Simulation summary

PBEsol gives Pb2CGe (R3m) (applied [0001]–[1-100] shear of +1.8%) an average nearest-neighbor distance of 2.407 Å, a minimum distance from Pb to its nearest neighbors of 2.278 Å and a longest Pb–X distance (X = first-shell neighbor) of 2.427 Å. HSE06+D3(BJ) predicts that In2GaP3 (I-4m2) (on the lattice of In2GaAs3) has a theoretical band gap of 0.7 eV. When HInO2 (Pmn21) is measured, a = 3.27, b = 4.56, c = 5.26 Å (diffraction, on the paper's own axes) and the density is 6.25 g/cm³ (X-ray density). PBEsol gives HInO2 (Pmn21) a lattice parameter a of 3.293 Å, a cell length b of 4.555 Å, a lattice parameter c of 5.295 Å, a density of 6.182 g/cm^3, an average nearest-neighbor distance of 1.433 Å and a minimum distance from O to its nearest neighbors of 1.086 Å. r2SCAN gives MoN (P63/mmc) (-2.4% biaxial strain in the (0001) plane, other dimensions held) (remark: without LO-TO splitting) a highest Γ-point phonon frequency of 661 1/cm. PBE+U predicts that Ca3NiIrO6 (R-3c) has a net magnetization of 0.1 μB per atom. PBEsol gives Sc2GaAl3N6 (P-1) (remark: doubtful: it includes the strain energy of another functional's geometry) an energy relative to the C2/m ordering with 57% unlike pairs of -21.10 meV/atom. PBEsol gives Cu2MnGaSe4 (I-4) (-0.5% uniaxial strain along [001]) an average DOS within approximately ±0.2 eV of the Fermi level of 0.317 states/eV per atom, a spin polarization near the Fermi level of 99.90 %, a maximum spin magnetic moment on a single atom of 3.814 μB, an elastic strain energy of 0.078 meV/atom and a uniaxial stress (tension positive) of -0.181 GPa. r2SCAN predicts that La2IrIn8 (P4/mmm) has an average DOS within approximately ±0.4 eV of the Fermi level of 0.380 states/eV per atom. r2SCAN gives ordered NbS0.5Se1.5 (P-6m2) (biaxial ε_∥ = +1%, (0001) plane) (remark: doubtful) an average DOS within approximately ±0.4 eV of the Fermi level of 0.695 states/eV per atom. Experimentally, unstrained Pt3Fe (Cu3Au type, Pm-3m) has an ordered moment of 3.3 μB (for Fe, 0 K, saturation moment). SCAN gives Pt3Fe (Pm-3m) (using the Ni3Fe cell parameters) an average DOS within approximately ±0.2 eV of the Fermi level of 0.790 states/eV per atom, an average electron speed at the Fermi level of 4.670 10⁵ m/s, a spin polarization near the Fermi level of -36.42 % and a maximum spin magnetic moment on a single atom of 3.073 μB. When NbO (Pm-3m) is measured, the Debye temperature is 657 K (ordered defect NaCl, calorimetric, extrapolated to 0 K). PBEsol gives NbO (niobium(II) oxide) (Pm-3m) a Hill-averaged Poisson ratio of 0.246, a longitudinal wave velocity of the polycrystalline aggregate of 8.069 km/s, a v_t (polycrystal) of 4.685 km/s and a Debye temperature from elastic constants of 671.0 K. PBEsol predicts that In6AsSb5 (Cm) has a density of 5.668 g/cm^3, an average nearest-neighbor distance of 2.760 Å, a lattice parameter a of 15.12 Å, a cell length b of 4.562 Å, a lattice parameter c of 12.89 Å and a β (conventional cell) of 115.2 deg.